DFT results

* CeRh₃ (Pm-3m): BLYP atomic volume 17.8 Å3/atom; vs experimental value: volume = 16.28 Å³/atom (diffraction)
* α-sodium trioxovanadate(V): DFT (PBEsol) atomic volume 14.1 Å3/atom; vs experimental value: NaVO3 (Cc): volume = 13.74 Å³/atom (diffraction)
* wurtzite silver(I) iodide: DFT-LDA atomic volume 32.0 Å3/atom; vs experimental value: volume = 34.03 Å³/atom (diffraction)
* YbAs (Fm-3m): r²SCAN-L atomic volume 24.4 Å3/atom; vs experimental value: volume = 23.12 Å³/atom (diffraction)
* YbCd6 (I23): BLYP atomic volume 25.9 Å3/atom; vs experimental value: volume = 22.76 Å³/atom (diffraction)
* wolframite indium orthotantalate: optB88-vdW atomic volume 12.3 Å3/atom; vs experimental value: volume = 11.98 Å³/atom (diffraction)
* spinel trisilicon tetranitride: revTPSS atomic volume 8.3 Å3/atom; vs experimental value: Si3N4 (P63/m): volume = 10.39 Å³/atom (200 K, diffraction)
* zirconium orthogermanate (I4₁/a): rVV10 atomic volume 10.9 Å3/atom; vs experimental value: volume = 10.41 Å³/atom (diffraction)